Computed values

compound  space group  case  experimental value  theory  result
AgMnBr4  P21/c  -  -  r2SCAN+rVV10  maximum on-site magnetic moment 3.81 μ_B; net magnetization 0.00 T; energy of the lowest non-ferromagnetic order relative to the ferromagnetic state -8 meV per magnetic atom
orthorhombic PdMg4Y  Pmma, No. 51  -  -  r2SCAN meta-GGA  volume 22.4 A^3/atom
zinc-blende AlP  F-43m  Co on Al's site  -  the study of a defect (r2SCAN, against HSE06's band edges)  energy of formation of the defect with the Fermi energy at the gap centre, in the growth limit that favours it 1.78 eV
triclinic W12VAl7O48  P1, No. 1  -  -  HSE06 hybrid DFT  calculated min. direct gap 3.13 eV
monoclinic Sn3Ru2La3  C2/m, No. 12  -  -  r2SCAN meta-GGA  volume 26.1 A^3/atom
(011) monoclinic lead arsenite surface  P2_1/c, No. 14  -  -  r2SCAN meta-GGA  electron affinity χ from a semilocal functional 2.35 eV; semi-local DFT ionization potential (IP) 5.66 eV
tetragonal Ga3Ti5  I4/mcm, No. 140  -  Ga3Ti5 (P63/mcm): volume 16.55 Å³/atom (diffraction)  r2SCAN meta-GGA  volume 16.2 A^3/atom
(0001) trigonal Bi2Ge2Te5 surface  -  -  -  r2SCAN+D4  surface formation energy 0.12 J m-2
trigonal Ga2Ca2Se2S3  P-3m1, No. 164  -  -  HSE06 hybrid DFT  net magnetic moment μ 0.00 μ_B/atom
(001) tetragonal Ta8Rh7ScSr16O48 surface  I4/m, No. 87  -  -  r2SCAN meta-GGA  surface formation energy 1.38 J m-2
monoclinic Sn2GaTbO7  P2_1/c, No. 14  -  -  r2SCAN+rVV10  G-modulus 44 GPa; Young's modulus 116 GPa
Na3GaSe3  P21/c  -  -  DD-r2SCANH with spin-orbit coupling  calculated energy gap 4.07 eV
orthorhombic In2CdCu2Se5  C222_1, No. 20  -  -  r2SCAN meta-GGA  compression modulus 59 GPa
Zr3ZnN  Cmcm  -  -  DFT-LDA  G-modulus 83 GPa; Young's modulus 210 GPa
Li2CN2  I4/mmm  -  -  r2SCAN+rVV10, without spin-orbit coupling, averaged at 300 K, over all directions  mean hole effective mass m_h* 1.28 m0
trigonal InTiZrN  P-3m1, No. 164  -  -  r2SCAN meta-GGA  formation enthalpy -1.19 eV atom⁻¹